First-principles data

NaDyTi2O6 [P21/m, #11]; HSE06 (remark: 4f levels left out); calculated smallest direct gap 3.90 eV
ZnSnS2 [Pnma, #62]; HSE06; calculated smallest direct gap 2.69 eV; calculated Eg (with SOC) 2.21 eV
BaGa2Se4 [Cccm]; HSE06; calculated smallest direct gap 2.92 eV
TlAsTe2 [Cc, #9]; HSE06; calculated smallest direct gap 1.47 eV
half-Heusler LiMgBi [F-43m, #216]; HSE06; calculated smallest direct gap 0.74 eV [expt.: band gap 0.4 eV (antifluorite type)]
K2PdBrF3 [Amm2, #38]; HSE06; calculated smallest direct gap 2.58 eV
thorium nitride chloride [P4/nmm, #129]; HSE06; calculated smallest direct gap 4.08 eV; ρ 8.05 g/cm³; energy relative to competing phases -299 meV/atom
YCuS2 [P212121, #19]; HSE06; calculated smallest direct gap 2.10 eV
NaLaSiO4 [Pnma, #62]; HSE06; calculated smallest direct gap 5.81 eV
Na2S2 [Immm]; r²SCAN; calculated smallest direct gap 1.78 eV
KAsBr4 [Pnna, #52]; HSE06; calculated smallest direct gap 3.91 eV
RbZrCl5 [C2/m]; HSE06; calculated smallest direct gap 4.16 eV
SrCa2CdO4 [Cmmm, #65]; HSE06; calculated smallest direct gap 4.56 eV
CsNbSe2S [Cmc21, #36]; HSE06; calculated smallest direct gap 0.69 eV
cobalt phosphosulfide [Pca21, #29]; HSE06; calculated smallest direct gap 2.55 eV
CuBeAlTe3 [I-42d, #122]; HSE06; calculated smallest direct gap 2.35 eV; calculated Eg (with SOC) 2.09 eV
Cd5(BO3)3Br [Cm]; HSE06; calculated smallest direct gap 3.49 eV
ZnNi2WO6 [R3, #146]; r²SCAN; calculated smallest direct gap 2.03 eV
BeCN2 [Cmc21, #36]; HSE06; calculated smallest direct gap 3.51 eV; ρ 2.71 g/cm³; energy relative to competing phases -53 meV/atom
AgCdVO4 [Cmcm, #63]; HSE06; calculated smallest direct gap 3.79 eV
Sn3Te2Br2 [R-3m, #166]; HSE06; calculated smallest direct gap 0.99 eV
Cs2TiS3 [Cmcm, #63]; HSE06; calculated smallest direct gap 2.28 eV
ThO(OH)Cl [P3m1, #156]; HSE06; calculated smallest direct gap 5.55 eV; ρ 5.73 g/cm³; energy relative to competing phases 99 meV/atom
NH4BiI4 [C2]; HSE06+D3; calculated smallest direct gap 2.35 eV; ρ 5.00 g/cm³; energy relative to competing phases 35 meV/atom
NaLi2Bi [Fm-3m, #225]; HSE06; calculated smallest direct gap 1.13 eV
Cs2AgGaCl6 [Fm-3m]; HSE06; calculated smallest direct gap 2.31 eV
Ba2ScSbO6 [Fm-3m]; HSE06; calculated smallest direct gap 5.51 eV; ρ 6.47 g/cm³; energy relative to competing phases -101 meV/atom [expt.: band gap 4.2 eV (powder, diffuse reflectance); Ba2ScSbO6 (tetragonal): density 6.54 g/cm³]
Cs2Sr2(CO3)3 [I213, #199]; HSE06; calculated smallest direct gap 6.49 eV
hexagonal bismuth phosphate [P3121, #152]; HSE06; calculated smallest direct gap 5.90 eV
calcium cyanamide [R-3m, #166]; HSE06; calculated smallest direct gap 5.68 eV
graphitic carbon nitride [P-6m2, #187]; HSE06; calculated smallest direct gap 2.97 eV
KH4ClF4 [P2, #3]; HSE06; calculated smallest direct gap 7.44 eV